DFT results

cadmium hafnate (Cmcm)
functional: r²SCAN
frequency of the lowest Γ-point optical mode (negative values denote imaginary frequencies): 44.00 cm^-1

Ni₅Co (P4/mmm), -0.8% uniaxial strain along [110]
functional: GGA-PBEsol
frequency of the lowest Γ-point optical mode (negative values denote imaginary frequencies): 113.2 cm^-1

CuIr₂ScB₂ (Cmmm)
functional: HSE
frequency of the lowest Γ-point optical mode (negative values denote imaginary frequencies): 42.25 cm^-1

Ru₃WGe₄ (R3)
functional: SevenNet-l3i5 (machine-learned potential)
remark: without LO-TO splitting
ω_max(Γ): 288 cm^-1

ordered Hf₀.₅Zr₀.₅Se₁.₅Te₀.₅ (P3m1), -1% biaxial strain in the (0001) plane
functional: rVV10
V/N: 27 Å³ per atom

K2NiF4-type MgRb₂F₄, +1% uniaxial strain along [100]
functional: GGA-PBEsol
remark: without LO-TO splitting
ω_max(Γ): 418 cm^-1

TiCu₂BaTe₃Se (P1)
functional: HSE
calculated bandgap energy: 1.5 eV

Cu₃Ta (P-6m2)
functional: MACE-MPA-0 (machine-learned potential)
V/N: 14 Å³ per atom

B1 gallium nitride
functional: GGA-PBEsol
remark: without LO-TO splitting
ω_max(Γ): 247 cm^-1
measured: GaN (F-43m): highest zone-centre phonon = 552 cm⁻¹

SrCa3S4 (R-3m)
functional: r²SCAN
remark: without LO-TO splitting
ω_max(Γ): 327 cm^-1

Hf₂CP (P6₃/mmc)
functional: HISS+SOC
V/N: 15 Å³ per atom

ordered GaAs₀.₅Sb₀.₅ (Cm), +3% uniaxial strain along [100]
functional: r²SCAN
V/N: 26 Å³ per atom